First-principles data

* B3 MgSe: PBEsol, Reuss's bound at 300 K Reuss-averaged bulk modulus at room temperature (PBEsol) 47 GPa [measured: MgSe (Fm-3m): bulk modulus 62.8 GPa (powder, energy-dispersive X-ray diffraction under pressure)]
* Sc₂WAlC₂ [P6₃/mmc, #194]: r2SCAN, from the optical spectrum plasma frequency of the Drude term 3.48 eV
* NaLuS₂ [R3̄m, #166]: HSE06 calculated VBM–CBM gap 3.28 eV
* Pr₃TiSb₅ [P6₃/mcm, #193]: r2SCAN+rVV10, from the Fermi surface ⟨ωp⟩ 3.26 eV
* Hg₅O₂ [P1̄, #2]: rVV10 E_f -0.19 eV atom⁻¹
* Sr₂NbO₃N [Cc, #9]: HSE06 calculated VBM–CBM gap 3.01 eV
* CsAlF₄ [P6̄2m, #189]: r2SCAN static dielectric constant κ 6.1
* Cs₃AuO [Pm3̄m, #221]: r2SCAN+rVV10 E_f -0.78 eV atom⁻¹
* CsScSnSe₄ [Pmma, #51]: r2SCAN+rVV10 theoretical density 4.49 g/cc, cohesion energy 4.02 eV atom⁻¹
* NaCaP [P4/nmm]: r2SCAN+rVV10 E_f -0.96 eV atom⁻¹
* ordered Hf₀.₇₅Zr₀.₂₅H [Cmmm, #65], element: H: a learned potential, harmonic, on a structure that the potential relaxed and DFT didn't minimum optical mode frequency at Γ from a machine-learning force field (MLFF, imaginary modes negative) 98 1/cm, ω_max(Γ) (MLIP, no LO-TO splitting) 1381 1/cm, phonon ω_min over cell-doubling q (ML potential, < 0 if imaginary) 60 1/cm, most negative phonon frequency (MLIP, 0 if no imaginary modes) 0 1/cm, highest phonon wavenumber calculated with a machine-learning force field 1392 1/cm, average phonon frequency from a machine-learning interatomic potential 712 1/cm
* Th₃Pd₅ [P6̄2m, #189]: r2SCAN E_f -0.89 eV atom⁻¹
* Li₇B₄ [Immm, #71]: a learned potential, which relaxed it where DFT didn't MLFF-relaxed volume 13.14 Å³/atom, formation energy (MLIP relaxation, no DFT) 0.006 eV atom⁻¹, MLIP hull distance at the MLIP-optimized geometry 167 meV atom⁻¹
* Ra₂SrCl₆ [Immm, #71]: HSE06 calculated minimum direct band gap 6.54 eV
* CaTl₃O [P4/mmm, #123]: r2SCAN+rVV10 magnetization M 0.00 μ_B/atom
* BN [F-43m]: HSE06 calculated VBM–CBM gap 5.81 eV [measured: band gap 6.1 eV (cubic, single crystal, indirect, absorption onset, reflectance and transmittance)]
* Li₃SbS₃ [R3m, #160]: DD-r2SCANH with spin-orbit coupling minimum direct energy gap less the fundamental gap with the dielectric-dependent hybrid DD-r²SCANH 0.18 eV
* SrO₂ [I4/mmm, #139], window: 60 400: r2SCAN dominant Raman peak position (60–400 cm⁻¹ window) 114 1/cm, differential Raman cross-section per unit volume of the most intense peak between 60 and 400 cm⁻¹ 195.3 10⁻⁹ per cm and steradian, total Raman scattering efficiency in the 60–400 cm⁻¹ range (excluding LO modes) 195.3 10⁻⁹ per cm and steradian, integrated intensity of the strongest Raman peak between 60 and 400 cm⁻¹ relative to the total above 50 cm⁻¹ (LO modes excluded) 59 %, highest zone-centre vibrational wavenumber excluding the longitudinal-optical (LO) shift 928 1/cm [measured: highest zone-centre phonon 865 cm⁻¹ (powder, Raman)]
* NdYSbTe3 [Pmm2]: r2SCAN+rVV10 E_f -1.40 eV atom⁻¹
* RbTlIn₃Br₅ [P1, #1]: r2SCAN+rVV10 cell volume per atom 31.6 Å³/atom
* Na₂TiO₃ [C2/m, #12]: r2SCAN static dielectric constant κ 37.9
* ZrTa₂Tc₂Os [Cmmm, #65]: PBEsol lowest principal resistivity ρ_min at room temperature (phonon scattering only) 4.23 micro-ohm cm, ratio of the resistivity along the least conductive direction to that along the most conductive 1.41, phonon contribution to the electrical resistivity at 77 K (Ziman formula) 0.61 micro-ohm cm, relative temperature coefficient of the electron-phonon resistivity, d(ln ρ)/dT, at room temperature 0.373 % per K, Drude transport lifetime τtr at room temperature 37.8 fs, DFT-PBEsol intraband plasma frequency 5.23 eV
* Ag₂CdGeSe₄ [I4̄, #82]: r2SCAN+rVV10, averaged at 300 K avg. mh* 0.85 mₑ
* ZnIn2Se4 [Amm2]: r2SCAN theoretical density 5.25 g/cc, energy relative to the most stable decomposition products 36 meV atom⁻¹, cohesion energy 3.06 eV atom⁻¹ [measured: ZnIn2Se4 (defect chalcopyrite, I-4): density 5.44 g/cm³]